| crystal | symmetry | system | theory | remark | result | lab value |
|---|---|---|---|---|---|---|
| monoclinic Nb6CN5 | P2/m, No. 10 | - | PET-MAD-S 1.6 (machine-learned potential) | - | shear modulus (Hill average) 95.46 GPa; Young's modulus (Hill average) 256.1 GPa; Poisson's ratio (Hill average) 0.341; longitudinal speed of sound in a polycrystal 7.004 km/s; transverse speed of sound in a polycrystal 3.438 km/s; elastic Debye temperature 517.5 K | - |
| MgSiO3 | R3c | - | rigid-ion Morse (force field) | - | shear modulus (Hill average) 93.33 GPa; Young's modulus (Hill average) 243.6 GPa; elastic constant C11 423.2 GPa; elastic constant C12 174.7 GPa; elastic constant C13 97.58 GPa; elastic constant C33 323.9 GPa | MgSiO3 (Pnma): shear modulus 177 GPa (Brillouin scattering); MgSiO3 (phase not stated): Young's modulus 90 GPa (ceramic) |
| Ga4AlAs5 | I-4m2 | - | GFN1-xTB (tight binding) | - | shear modulus (Hill average) 28.81 GPa; Young's modulus (Hill average) 73.59 GPa; Poisson's ratio (Hill average) 0.277; Vickers hardness (empirical estimate) 4.350 GPa; longitudinal speed of sound in a polycrystal 4.415 km/s; transverse speed of sound in a polycrystal 2.451 km/s | - |
| rhombohedral TiMoN2 | R-3m, No. 166 | - | SevenNet-l3i5 (machine-learned potential) | - | shear modulus (Hill average) 69.25 GPa; Young's modulus (Hill average) 194.9 GPa; elastic constant C11 451.9 GPa; elastic constant C12 305.8 GPa; elastic constant C13 312.8 GPa; elastic constant C33 390.8 GPa | - |
| orthorhombic VCo2NiSi2 | Pmc2_1, No. 26 | - | SevenNet-0 (machine-learned potential) | - | shear modulus (Hill average) 51.91 GPa; Young's modulus (Hill average) 142.7 GPa; Poisson's ratio (Hill average) 0.374; longitudinal speed of sound in a polycrystal 6.192 km/s; transverse speed of sound in a polycrystal 2.776 km/s; elastic Debye temperature 411.2 K | - |
| trigonal Al2PAs | P3m1, No. 156 | - | GFN1-xTB (tight binding) | - | shear modulus (Hill average) 32.96 GPa; Young's modulus (Hill average) 85.18 GPa; elastic constant C11 116.7 GPa; elastic constant C12 51.65 GPa; elastic constant C13 35.40 GPa; elastic constant C33 137.2 GPa | - |
| cubic nickel(II) selenide | F-43m, No. 216 | using the CuSe cell parameters | PET-OMat-S (machine-learned potential) | - | shear modulus (Hill average) 9.32 GPa; Young's modulus (Hill average) 26.28 GPa; elastic constant C11 56.76 GPa; elastic constant C12 45.00 GPa; elastic constant C44 12.69 GPa; Poisson's ratio (Hill average) 0.410 | - |
| KYS2 | R-3m | - | LDA | - | shear modulus (Hill average) 33.86 GPa; Young's modulus (Hill average) 84.08 GPa; elastic constant C11 106.5 GPa; elastic constant C12 29.09 GPa; elastic constant C13 32.28 GPa | - |
| tetragonal La2FeScO6 | P4/mmm, No. 123 | - | CHGNet 0.3.0 (machine-learned potential) | - | shear modulus (Hill average) 67.17 GPa; Young's modulus (Hill average) 177.8 GPa; elastic constant C11 256.0 GPa; elastic constant C12 144.5 GPa; elastic constant C13 105.3 GPa; elastic constant C33 287.9 GPa | - |
| trigonal nickel(II) metaphosphate | P-31m, No. 162 | - | GGA-PBEsol | not the ground state | shear modulus (Hill average) 128.4 GPa; Young's modulus (Hill average) 319.4 GPa; elastic constant C11 525.6 GPa; elastic constant C12 174.6 GPa; elastic constant C13 79.23 GPa; elastic constant C33 277.2 GPa | - |
| cubic KNaVF6 | F-43m, No. 216 | - | MACE-MPA-0 (machine-learned potential) | - | shear modulus (Hill average) 14.61 GPa; Young's modulus (Hill average) 37.04 GPa; elastic constant C11 51.47 GPa; elastic constant C12 14.21 GPa; elastic constant C44 12.40 GPa; Poisson's ratio (Hill average) 0.268 | - |
| monoclinic K4LiGaF8 | C2/m, No. 12 | - | PET-MAD-S 1.6 (machine-learned potential) | - | shear modulus (Hill average) 21.22 GPa; Young's modulus (Hill average) 54.25 GPa; Poisson's ratio (Hill average) 0.278; longitudinal speed of sound in a polycrystal 4.744 km/s; transverse speed of sound in a polycrystal 2.630 km/s; elastic Debye temperature 354.6 K | - |